First-principles data

r²SCAN run on YLaO₃ (space group R32), Sr dopant on an Y site, substituted fraction x = 1/6 finished: substitution energy E_sub = 4.40 eV
PBE run on NiCo2S4 (space group I41/amd) finished: electronic density of states near the Fermi level (within about 0.4 eV) = 0.574 states/eV per atom
r2SCANh run on MoWS₄ (space group P6̄m2), Sb dopant on a Mo site, substituted fraction x = 1/4 finished: calculated widest DOS gap near the Fermi level E_F = 0.403 eV, calculated occupied-unoccupied gap = 0.000 eV; vs experiment: undoped MoWS4 (alloy, P63/mmc): band gap = 1.4 eV (photoluminescence at ambient conditions)
PBEsol run on Cu₂Ni (space group I4/mmm) finished: mean magnitude of the group velocity on the Fermi surface = 4.603 10⁵ m/s
PET-OMat-S+D3(BJ) (machine-learned potential) run on GaInSbAs (space group R3m) finished: heat of formation = -0.14 eV/atom
PBE run on AlGa3O6 (space group R3) finished: orientationally averaged electronic relative permittivity ε_r,∞ = 4.127, static refractive index n(0) averaged over directions = 2.031, optical anisotropy Δn (n_e − n_o) = -0.026
AM05 run on Zr₂N₂O, (001)-oriented slab, ca. 8 Å thick, in the ordered crystal's own setting finished: electron affinity = 3.55 eV
LDA run on Al₆CuPt₂ (space group P3̄m1) (remark: doubtful: it includes the strain energy of another functional's geometry) finished: heat of formation = -0.67 eV/atom
r²SCAN run on low quartz (SiO₂), (0001) surface, 5.5 Å slab finished: ionization potential (IP) = 8.59 eV; vs experiment: SiO2 (amorphous): ionisation energy = 9.4 eV
PBE run on Ni2GeSi (space group P21/m), (010) surface, 3.4 Å film finished: WF = 4.54 eV
HSE06 run on SnSe₂, neutral antisite Sn on the Se sublattice in a sheet, biaxial strain ε_∥ = +1.5%, cell size 36 atoms (remark: doubtful) finished: ionization potential (IP) = 5.65 eV
PBE+D3(BJ) run on TaNI (space group P3m1), 2D slab, 2 layers thick finished: electronic density of states near the Fermi level (within about 0.2 eV) = 0.610 states/eV per atom
PET-OMat-S (machine-learned potential) run on Si2CGe (space group Pmm2), neutral C vacancy (site 3 of 3), 32-atom cell, from the pure elements finished: formation energy E_f = 1.87 eV
rigid-ion Morse (force field) run on Zn₂MgO₃ (space group C2/m) finished: cell volume per atom = 9.2 Å³ per atom
SevenNet-0 (machine-learned potential) run on TiSiGe (space group P2/c), (001) surface, 6.0 Å film finished: γ_surf = 1.04 J/m²
PBE run on Al₃Ni₂Co(010) (space group Cmmm), 6.1 Å slab finished: γ_surf = 1.59 J/m²